First-principles data

hexagonal Ti2Mo2C3Si (space group P6_3/mmc) / LDA / calculated band gap 0.00 eV
orthorhombic PdNi2 (space group Immm) / SevenNet-l3i5 (machine-learned potential) / Hill-averaged shear modulus GH 56.34 GPa / polycrystalline Young's modulus (Hill) 152.9 GPa / ν (Hill average) 0.357 / longitudinal sound velocity vl (polycrystalline) 5.061 km/s / vt (polycrystal) 2.388 km/s / Debye temperature ΘD from the average sound velocity 344.4 K
hexagonal lanthanum oxide (space group P-3m1), (0001) in-plane biaxial strain of -1% / PET-MAD-S 1.6 (machine-learned potential) / ΔE vs. the undeformed cell 2.445 meV atom⁻¹ / average in-plane normal stress (+ tensile, − compressive) -2.466 GPa
In3GaSe3S, 2D form, -0.75% equibiaxial in-plane strain / MS2 (remark: doubtful) / electron affinity (EA) 4.29 eV
orthorhombic Sn3C2Ge (space group Imm2) / MACE-MPA-0 (machine-learned potential) / formation energy per atom 0.61 eV/atom
triclinic MnIrB2P2 (space group P1) / PET-OMat-S (machine-learned potential) (remark: doubtful: this method may have relaxed the cell to another structure than the given one) / incompressibility 203 GPa
cubic Li2InPb (space group Fm-3m) / PBEsol / cell volume per atom 20.1 Å³/atom
hexagonal WAsBr (space group P-6m2), P = 1 GPa / rev-vdW-DF2 / cell length a 3.137 Å / c-axis lattice parameter 13.71 Å / ρ 9.620 g/cm³ / ⟨dNN⟩ 2.635 Å / minimum first-shell coordination distance d_min of W 2.606 Å / longest W–X distance (X = first-shell neighbor) 2.664 Å
Bi2Te3 (space group R-3m) / PBE+D3(BJ) / Hill-averaged shear modulus GH 23.55 GPa / polycrystalline Young's modulus (Hill) 58.65 GPa / elastic modulus C11 75.11 GPa / elastic modulus C12 18.23 GPa / elastic modulus C13 27.64 GPa [measured: shear modulus 18 GPa (polycrystal, 300 K, resonant ultrasound), Young's modulus 47 GPa (polycrystal, 300 K, resonant ultrasound), C11 68.5 GPa (280 K, ultrasound), C12 21.8 GPa (280 K, ultrasound), C13 27.04 GPa (single crystal, 300 K)]
NbSSe, 2D form / PBE (remark: without LO-TO splitting) / highest-frequency Γ mode without LO–TO splitting 361 cm^-1
trigonal Mn3Ni6InGa2 (space group P-3m1), (0001) in-plane biaxial strain of +2.4% / PBEsol / calculated band gap 0.00 eV
orthorhombic PZT 50/50 (Pb2ZrTiO6) (space group Amm2) / PBE / calculated band gap 2.88 eV
trigonal titanium dioxide (TiO2) (space group P3_121) / PBEsol / static relative permittivity 8.1 [measured: TiO2 (phase not stated): static permittivity 100 (typical value)]
orthorhombic Au6SnGe (space group Pmm2) / PET-OMAD-S (machine-learned potential) (remark: without LO-TO splitting) / highest-frequency Γ mode without LO–TO splitting 141 cm^-1
hexagonal Ti6InPb (space group P-6m2) / PET-OMAD-S (machine-learned potential) / cell volume per atom 17.7 Å³/atom
TiSn2S3Se3 (space group P3m1) / LDA (remark: doubtful: the gap is so narrow that the bands may be crossed or inverted) / calculated band gap 0.10 eV
beta-quartz germanium dioxide / r2SCAN+D3(BJ) / CBM effective mass 0.40 m_0
MgCdTe2 (space group P3m1) / PBE (remark: doubtful) / direction-averaged optical dielectric constant 6.826 / directionally averaged long-wavelength refractive index 2.613
Pt2ZrTiS8, 2D form, at the lattice parameters of Hf2ZrTiS8 / PBE / electron affinity (EA) 5.58 eV
WMoS4 (space group P-6m2), -1% biaxial strain in the (0001) plane / GFN1-xTB (tight binding) (remark: doubtful: it relaxed to a cell whose proportions differ from the given one's by over 8%) / calculated minimum direct band gap 1.246 eV [measured: unstrained Mo0.5W0.5S2 (alloy, P63/mmc): smallest direct gap 1.86 eV (300 K, A exciton transition energy, exciton binding not added)]
LaLuY2O6 (space group P3m1) / PBE / ρ 6.877 g/cm³ / ⟨dNN⟩ 2.305 Å / cell length a 3.718 Å / c-axis lattice parameter 11.86 Å / average distance from the Lu site to its 4 nearest neighbors 2.222 Å
Hf2S3Se (space group P3m1) / PBE+D3(BJ) / formation energy per atom -1.40 eV/atom
monoclinic SbB7N8 (space group Cm), +1.5% uniaxial deformation along [010] / PBE+D3(BJ) / longest B–X distance (X = first-shell neighbor) 1.486 Å
orthorhombic SnGeSSe (space group Pmc2_1), +2% (001) biaxial strain, out-of-plane dimension fixed / rev-vdW-DF2 / hole effective mass (harmonic mean over directions) 0.401 m_0 / ΔE vs. the undeformed cell 4.804 meV atom⁻¹ / average in-plane normal stress (+ tensile, − compressive) 1.616 GPa
tetragonal LiZnH2 (space group P4/mmm) / vdW-DF / N(E) within ~0.2 eV of EF 0.165 states/eV per atom / mean carrier speed at the Fermi energy 8.656 10⁵ m/s
cubic Mg4HfN4 (space group P-43m) / PBEsol / elastic modulus C44 71.85 GPa / ν (Hill average) 0.269 / longitudinal sound velocity vl (polycrystalline) 7.088 km/s / vt (polycrystal) 3.985 km/s / Debye temperature ΘD from the average sound velocity 562.1 K
cubic Li2NaCrF6 (space group Fm-3m) / PBE / cell volume per atom 13.4 Å³/atom
Na2SnTeO6 (space group R-3) / PET-OMat-S+D3(BJ) (machine-learned potential) / incompressibility 140 GPa
rhombohedral magnesium fluoride (MgF2) (space group R-3m) / PBE+D3(BJ) / incompressibility 48 GPa [measured: MgF2 (tetragonal, P42/mnm): bulk modulus 101.32 GPa]
LaO (space group Fm-3m), on the lattice of CeO / MACE-MPA-0 (machine-learned potential) / incompressibility 244 GPa
GaAlAs2 (space group Cm), +1.6% uniaxial strain along [100], other dimensions held / PBEsol / calculated minimum direct band gap 0.938 eV
orthorhombic germanium carbide (GeC) (space group Pnnm) / SevenNet-l3i5 (machine-learned potential) / cell volume per atom 12.9 Å³/atom